Calculated properties

PET-MAD-S 1.6+D3(BJ) (machine-learned potential) gives Hf$_{3}$SnZr$_{4}$S$_{16}$ (space group C2/m) a Hill shear modulus of 23.35 GPa, a Young's modulus (Voigt–Reuss–Hill average) of 57.74 GPa, a maximum phonon frequency at Γ (simulation cell) of 330.9 cm^-1, an alloy formation enthalpy from the P2/m parent compounds HfZrS$_{4}$ and SnZrS$_{4}$ of 2.218 meV per atom and a ν$_{H}$ of 0.236.
MACE-MPA-0 (machine-learned potential) gives Sr$_{2}$HfSiO$_{6}$ (space group Fm$\bar{3}$m) a formation energy of -3.27 eV atom⁻¹.
GGA-PBE gives Zr substituting for Al (4-fold site) in theta-Al2O3 (space group C2/m) (1 in 12) an energy of substitution of 2.33 eV.
MACE-MPA-0 (machine-learned potential) predicts that ScInN$_{2}$ (space group R$\bar{3}$m) has a formation energy of -0.81 eV atom⁻¹.
GGA-PBEsol predicts that a sheet of HfSSe (space group R3m) (1 monolayer) has a calculated band-gap energy of 0.83 eV.
GGA-PBEsol gives a neutral O vacancy (next to 2 Ti and 1 V) in TiVO$_{4}$ (space group P$\bar{4}$2$_{1}$m) (pure-element reservoirs, 24-atom supercell) a defect formation enthalpy ΔH$_{f}$ of 3.89 eV.
GGA-PBE gives Cl substituting for Se in CdHgSeTe (space group R3m) (1 in 7) a lattice parameter along the a axis of 4.580 Å, a c-axis lattice parameter of 22.48 Å, a ⟨d$_{NN}$⟩ (dopant site, 4-fold coordination) of 3.051 Å and a relative change in volume per atom of 2.303 %.
rev-vdW-DF2 predicts that the (100) surface plane of TiNbP$_{2}$ (space group Imm2) (d$_{slab}$ = 5.0 Å) (remark: doubtful: it includes the strain energy of another functional's geometry) has a surface energy per unit area of 2.60 J m-2.
GGA-PBE predicts that the (110) surface of MgHf2N3I (space group P4/mmm) (9.0 Å film) has an average nearest-neighbor distance of 2.272 Å, a slab thickness d between the centres of the outermost atoms of 9.431 Å and a closest atom–atom distance of 2.058 Å.
GGA-PBEsol gives the (010) surface plane of Si$_{2}$CGe (space group Cm) (d$_{slab}$ = 5.2 Å) a density of states within about 0.2 eV of the Fermi energy of 0.206 states/eV per atom.
PET-OMat-S (machine-learned potential) gives PdPtSTe (space group R3m) (remark: doubtful: it includes the strain energy of another functional's geometry) a formation energy of -0.24 eV atom⁻¹.
GGA-PBEsol predicts that a (100) film of InSb (thickness: approx. 8 Å) has a density of states within about 0.2 eV of the Fermi energy of 0.467 states/eV per atom.
rev-vdW-DF2 predicts that In incorporated on the Pt sublattice (6-fold site) in ZrPt$_{2}$Se$_{3}$Te$_{3}$ (space group Cm) (25% In-doped) has a lattice parameter along the a axis of 13.72 Å, a unit cell dimension b of 3.901 Å, a c-axis lattice parameter of 8.727 Å, a ⟨d$_{NN}$⟩ (dopant site, 6-fold coordination) of 2.884 Å and a relative change in volume per atom of 3.216 %.
PW91 gives the (311) surface of Rh (space group Fm-3m) (17.1 Å film) (remark: doubtful: it includes the strain energy of another functional's geometry) a surface energy per unit area of 2.42 J m-2.
r²SCAN predicts that a sheet of HfPtS2Se2 (space group Pm) (2 layers) (remark: doubtful) has an electron affinity χ of 5.58 eV.
GGA-PBE predicts that the (11-20) surface of SrZnAlSi2 (space group P3m1) (4.2 Å film) has a WF of 4.08 eV.
GGA-PBEsol gives a (110) film of Au (about 9 Å thick, with Ag for the outermost Au) a nearest-neighbor distance between a substituted site and the rest of the film of 2.802 Å.
r²SCAN gives a (110) film of CuSe (thickness: approx. 8 Å) a WF of 5.74 eV.
GGA-PBEsol predicts that the (100) surface plane of Ga$_{3}$AsSb$_{2}$ (space group Imm2) (d$_{slab}$ = 8.4 Å) has an ionization potential of 4.71 eV.
PBE+D3 gives the (110) surface of rock-salt CsF (space group Fm-3m) (17.1 Å film) a surface energy per unit area of 0.46 J m-2.
r²SCAN predicts that Cl incorporated on the Te sublattice in wurtzite CdTe (space group P6$_{3}$mc) (1-in-18 replacement) has a calculated maximum bandgap in the neighbourhood of the Fermi energy of 1.043 eV and a calculated energy gap between occupied and unoccupied states of 0.000 eV. Experimentally, CdTe (P63mc) has a band gap of 1.47 eV (film, UV-Vis absorption).
GGA-PBEsol gives CuVSSe (space group Pmm2) a density of states within about 0.4 eV of the Fermi energy of 0.455 states/eV per atom, a spin polarization P close to the Fermi level of 91.67 %, a Hill shear modulus of 15.45 GPa, a Young's modulus (Voigt–Reuss–Hill average) of 43.67 GPa, a largest single-site spin moment (m$_{max}$) of 1.817 Bohr magnetons and a ν$_{H}$ of 0.414.
GGA-PBEsol predicts that a (001) film of KI (about 11 Å thick, with Na for the outermost K) has an ionization potential of 6.13 eV.
MACE-MPA-0+D3(BJ) (machine-learned potential) predicts that 10H-PbI2 (space group P3m1) has a volume per atom of 42.5 Å3/atom. When PbI2 (R-3m) is measured, the volume is 41.84 Å³/atom (diffraction).